| Formula | Symmetry | System | Theory | Remark | Result | measured |
|---|---|---|---|---|---|---|
| C14 CdCu2 | - | substitutional silver on the cadmium site, dopant: Ag, 25% | r²SCAN | - | density of states within about 0.4 eV of the Fermi level 0.342 states/eV per atom | - |
| Cd2SSe(110) | P4/mmm, No. 123 | 13.8 Å thick | GGA-PBEsol | - | mean distance to the nearest neighbour 2.702 Å; distance between the film's outermost nuclei 11.44 Å; shortest distance between two atoms 2.594 Å | - |
| AuAg3 | P63/mmc | (0001) surface, 7.2 Å film | PET-OMAD-S (machine-learned potential) | - | surface energy 1.0 J/m² | - |
| CoMnVSc | P4mm, No. 99 | - | AM05 | doubtful | density of states within about 0.2 eV of the Fermi level 0.441 states/eV per atom; mean Fermi velocity 2.334 10⁵ m/s | - |
| Ge3Si(10-11) | R-3m, No. 166 | 3.4 Å thick hydrogen-passivated film | DFT-LDA | - | ionization potential 5.3 eV | - |
| WMoSe3Te | C2/m | sheet, 1 layer | HSE06@PBE | doubtful | ionization potential 5.4 eV | - |
| AlBN2 | P3m1, No. 156 | neutral nitrogen vacancy (next to 1 B), supercell size: 36 atoms, reference: pure elements | GGA-PBEsol | doubtful | formation energy 4.6 eV | - |
| Bi2YSbS6 | Cm, No. 8 | - | PBE+rVV10L | - | hole mass (harmonic mean over directions) 0.934 m_e | - |
| BaNaP | P-62m, No. 189 | - | MACE-MPA-0+D3(BJ) (machine-learned potential) | - | volume 27 Å³ per atom | volume 28.37 Å³/atom (diffraction) |
| TaMoS2Se2 | P-6m2 | Fe substituting for Ta, 1 in 4 | rev-vdW-DF2 | - | density of states within about 0.4 eV of the Fermi level 0.282 states/eV per atom | - |
| ReK2I3Cl3 | Fmm2, No. 42 | - | SevenNet-0 (machine-learned potential) | - | formation energy -1.1 eV per atom | - |
| NaGe3P3 | Pmc21, No. 26 | neutral phosphorus vacancy (site 3 of 3), 28-atom simulation cell | GGA-PBE | doubtful: the cell, or its vacuum, may be too small for this result | mean outward shift of the defect site's first shell of neighbours 0.182 Å; largest shift of a host atom 0.483 Å | - |
| PtTe2 | P-3m1 | Sb substituting for Te, 8.33% Sb | optB88-vdW | - | density of states within about 0.4 eV of the Fermi level 0.342 states/eV per atom | - |
| hexagonal MoTe2 | - | substitutional tantalum on the molybdenum site, biaxial ε∥ = +1% on (0001), doping level 1/8 | rev-vdW-DF2 | - | lattice constant a 3.570 Å; lattice constant c 13.80 Å; mean distance from the doped site to its 6 nearest neighbours 2.770 Å; change in volume per atom -1.298 % | - |
| TaTiSi4(010) | Amm2, No. 38 | 5.3 Å thick | GGA-PBE | - | density of states within about 0.2 eV of the Fermi level 0.660 states/eV per atom | - |
| β-Si3N4 | P63/m | (0001) surface, 5.9 Å film | optB88-vdW | - | electron affinity 4.1 eV | Si3N4 (amorphous): electron affinity 2.1 eV |
| 2H-TaS2 | P63/mmc, No. 194 | isolated sheet, 1 ML | DFT-LDA | - | density of states within about 0.2 eV of the Fermi level 0.751 states/eV per atom | - |
| Pt2GeSi(010) | P21/m, No. 11 | 7.3 Å thick | GGA-PBEsol | - | work function 4.8 eV | - |
| HgCdSe2 | - | (11-20) film, about 9 Å thick, with S for the outermost Se | GGA-PBE | - | mean distance to the nearest neighbour 2.540 Å; height between the outermost atoms 6.520 Å | - |
| In2PAs | R3m, No. 160 | neutral phosphorus vacancy (site 2 of 2), supercell size: 32 atoms, reference: pure elements | PBE+D3(BJ) | doubtful: it includes the strain energy of another functional's geometry | formation energy 2.4 eV | - |
| zinc-blende CdS | F-43m | (110) surface, 6.2 Å film | HSE | - | ionization potential 6.5 eV | CdS (phase not stated): ionisation energy 6.7 eV (single crystal, (110) face, 1x1 surface) |
| rock-salt LaSe(001) | - | 15.3 Å thick | GGA-PBE | - | density of states within about 0.2 eV of the Fermi level 0.528 states/eV per atom | - |
| NiCoW2 | Pmmm, No. 47 | - | DFT-LDA | - | density of states within about 0.4 eV of the Fermi level 0.749 states/eV per atom | - |
| SrCaH4 | Pmn21 | (100) surface, 9.3 Å film | GGA-PBE | - | electron affinity 1.2 eV | - |
| InB2PAs2 | P3m1, No. 156 | substitutional zinc on the boron site (next to 4 As), 1 of 8 replaced | GGA-PBEsol | - | density of states within about 0.4 eV of the Fermi level 0.125 states/eV per atom | - |
| SnSSe | Imma | (110) surface, 8.0 Å film | HSE06@PBE | - | electron affinity 4.9 eV | - |
| TaNb2VO8 | Cmm2, No. 35 | neutral oxygen vacancy (site 4 of 4), supercell size: 24 atoms, reference: pure elements | WC | doubtful: it includes the strain energy of another functional's geometry | formation energy 6.3 eV | - |
| MoSnS2Se2 | P3m1, No. 156 | neutral sulfur-on-molybdenum antisite defect (site 1 of 2), supercell size: 36 atoms, reference: pure elements | rVV10 | - | formation energy 3.9 eV | - |
| Ge3SiO8 | P2/m | - | r²SCAN | - | calculated widest gap near the Fermi level 2.541 eV; calculated gap between filled and empty levels 2.541 eV | - |
| InGaTe2 | - | Ge substituting for Ga in a sheet, 1 in 9 | GGA-PBEsol | - | lattice constant a 4.180 Å; height between the outermost atoms 5.302 Å; mean distance from the doped site to its 4 nearest neighbours 2.740 Å; change in area per atom 0.692 % | - |
| PtSnS4 | C2/m, No. 12 | isolated sheet, 3-layer-thick film | DFT-LDA | - | calculated smallest direct gap 0.963 eV | - |
| CuPt-ordered GaAlAs2 | R3m | (11-20) surface, 6.1 Å film | MACE-MPA-0 (machine-learned potential) | - | surface energy 0.6 J/m² | - |